[rVV10] Zn2PBr in R3m (remark: doubtful: it includes the strain energy of another functional's geometry): heat of formation = -0.50 eV/atom
[DFT-PBEsol] Zn6Sr3SbAs5 in P31m: heat of formation = -0.61 eV/atom
[DFT (r2SCAN)] zircon-type ThSiO4: heat of formation = -3.63 eV/atom; vs measured: formation enthalpy -2118 kJ/mol, or -3.658 eV per atom (by oxide melt solution calorimetry)
[optB88-vdW] MoGeSi in I4mm (remark: doubtful: it includes the strain energy of another functional's geometry): heat of formation = -0.05 eV/atom
[PET-OMat-S (machine-learned potential)] ZnSiCS in R3m: heat of formation = -0.16 eV/atom
[DFT-PBEsol] PbSi5C6 in P31m (remark: doubtful: it includes the strain energy of another functional's geometry): heat of formation = 0.09 eV/atom
[r2SCAN+D3(BJ)] lead zirconium bromide PbZrBr6 in P312: heat of formation = -1.61 eV/atom
[DFT (LDA)] Co3Ni3Sn4S4 in Cm (remark: doubtful: it includes the strain energy of another functional's geometry): heat of formation = -0.52 eV/atom
[DFT-PBE] Ca2GeO4 in P21/c (remark: doubtful: it includes the strain energy of another functional's geometry): heat of formation = -2.54 eV/atom
[DFT (r2SCAN)] ordered Sn0.75Si0.25 in Fmm2: heat of formation = 0.18 eV/atom
[PET-OMAD-S (machine-learned potential)] Ta5In3 in Im-3m: heat of formation = 0.28 eV/atom
[MS2] Mn2Al5 intermetallic in P4/mbm (remark: doubtful: it includes the strain energy of another functional's geometry): heat of formation = -0.20 eV/atom
[DFT (r2SCAN)] scheelite-type MoPbO4 (remark: doubtful: it includes the strain energy of another functional's geometry): heat of formation = -2.02 eV/atom; vs measured: formation enthalpy -1051.9 kJ/mol (wulfenite, 298.15 K)
[r2SCAN+rVV10] SnHf2S2Se4 in Cm (remark: doubtful: it includes the strain energy of another functional's geometry): heat of formation = -1.22 eV/atom
[DFT-PBE] ordered KCl0.5Br0.5 in P4/mmm: heat of formation = -1.90 eV/atom
[MACE-MPA-0 (machine-learned potential)] Pt2NiCuAl5 intermetallic in P3m1: heat of formation = -0.51 eV/atom
[DFT (r2SCAN)] iron nickel boride Fe5Ni3B4 in Pm (remark: doubtful: it includes the strain energy of another functional's geometry): heat of formation = -0.22 eV/atom
[DFT-PBEsol] RuFeBiMnO6 in R3 (remark: not the ground state): heat of formation = -1.14 eV/atom
[r2SCAN+D3(BJ)] ordered W0.5Mo0.5Te2 in P21/m (remark: doubtful: it includes the strain energy of another functional's geometry): heat of formation = -0.19 eV/atom
[DFT-PBEsol] cubic TiC: heat of formation = -0.91 eV/atom; vs measured: formation enthalpy -184.1 kJ/mol (298.15 K, oxygen bomb calorimetry)
[DFT-PBEsol] HgMg5STe5 in Cm: heat of formation = -0.78 eV/atom
[DFT-PBEsol] MoO2 in Fd-3m: heat of formation = -1.66 eV/atom; vs measured: MoO2 (monoclinic, P21/c): formation enthalpy -590 kJ/mol (298 K)
[DFT-PBEsol] ordered K2Hf0.5Zr0.5F6 in C2: heat of formation = -3.43 eV/atom
[DFT (r2SCAN)] ordered KBr0.75Cl0.25 in Im-3m: heat of formation = -2.06 eV/atom
[PET-OMAD-S (machine-learned potential)] Heusler Ru2AlTi: heat of formation = -0.77 eV/atom
[PBE+D3] indium gallium sulfide InGaS3 in R3c: heat of formation = -0.66 eV/atom
[PET-MAD-S 1.6 (machine-learned potential)] SnPb2Se2Te in Imm2: heat of formation = -0.52 eV/atom
[DFT (r2SCAN)] palladium sulfide Pd4S in P-421c (remark: doubtful: it includes the strain energy of another functional's geometry): heat of formation = -0.23 eV/atom; vs measured: formation enthalpy -67 kJ/mol (298 K)
[MACE-MPA-0 (machine-learned potential)] Ca2CuO2Cl2 in I4/mmm: heat of formation = -2.17 eV/atom
[MACE-MPA-0 (machine-learned potential)] Sn3GeO4 in P21, sheet, 1 layer (remark: doubtful: it includes the strain energy of another functional's geometry): heat of formation = -1.27 eV/atom
[vdW-DF-cx] Hf5CN4 in I4/m (remark: doubtful: it includes the strain energy of another functional's geometry): heat of formation = -1.98 eV/atom
[PBE+D3(BJ)] ScSbSe2Te in R3m, 2D sheet, 1-layer slab: heat of formation = -0.73 eV/atom